Computed values

compound, symmetry, system, method, remark, result, experimental value
tetragonal InY2Zn, I4/mmm, -, LDA (VWN), -, D(E) averaged from about 0.4 eV below to about 0.4 eV above EF 0.705 states/eV per atom, -
cubic Pt3Ti5, Im-3m, -, DFT-r2SCAN, -, D(E) averaged from about 0.2 eV below to about 0.2 eV above EF 0.887 states/eV per atom, -
rhombohedral Ag2AlSr, R-3m, -, DFT-r2SCAN, -, atomic volume 24.7 Å3/atom, -
monoclinic C4Mo3Nb5, Cm, -, SG4, -, formation energy -0.44 eV atom⁻¹, -
tetragonal Al2S6Sr3, I4/mmm, -, DFT-r2SCAN, doubtful: the gap is so narrow that the bands may be inverted, mh* (harmonic average over directions) 0.517 m_0, -
monoclinic AsF4Tl, C2, -, DFT-PBEsol, -, "mean high-frequency relative permittivity 2.732; n_avg (long-wavelength limit, mean over directions) 1.653", -
rhombohedral Ag3FrP2Rb2, R-3m, -, DFT-HSE06, -, calculated band gap 2.00 eV, -
tetragonal BaC2Ru2, I4/mmm, -, DFT-HSE06, -, calculated band gap 0.00 eV, -
hexagonal B2Co, P63/mmc, constrained to the RuB2 lattice, DFT-PBEsol, without LO-TO splitting, highest Γ-point phonon frequency 614 cm⁻¹, -
tetragonal ordered Mg0.75Zn0.25O, I4/mmm, -, DFT-r2SCAN, -, formation energy -2.62 eV atom⁻¹, -
tetragonal ordered Mg0.8Zn0.2Se, I-4m2, -, DFT-PBEsol, -, signed birefringence (nε − nω) -0.030, -
tetragonal Al2S2Se, I41md, -, DFT-PBEsol, -, mh* (harmonic average over directions) 1.835 m_0; Hill-averaged shear modulus GH 19.59 GPa; polycrystalline Young's modulus (Hill) 48.00 GPa; elastic stiffness c11 70.41 GPa; elastic stiffness c12 10.21 GPa; elastic stiffness c13 13.33 GPa, -
ScGaY2N4, Cmmm, -, DFT (LDA), -, atomic volume 12.4 Å3/atom, -
hexagonal TaZr5, P-62m, -, EAM (force field), doubtful: the cell is unstable against strain in DFT, bulk modulus B0 103 GPa, -
2H delafossite AgInO2, -, -, GW (G₀W₀@LDA), -, calculated Eg (direct) 2.323 eV, "AgInO2 (3-layer polytype, R-3m): smallest direct gap = 3.0 eV (powder, diffuse reflectance)"
AgPb2Br5, C2/c, at 1 GPa, DFT-r2SCAN, -, atomic volume 28.9 Å3/atom, AgPb2Br5 (C2/c) at ambient pressure: volume = 29.22 Å³/atom (diffraction)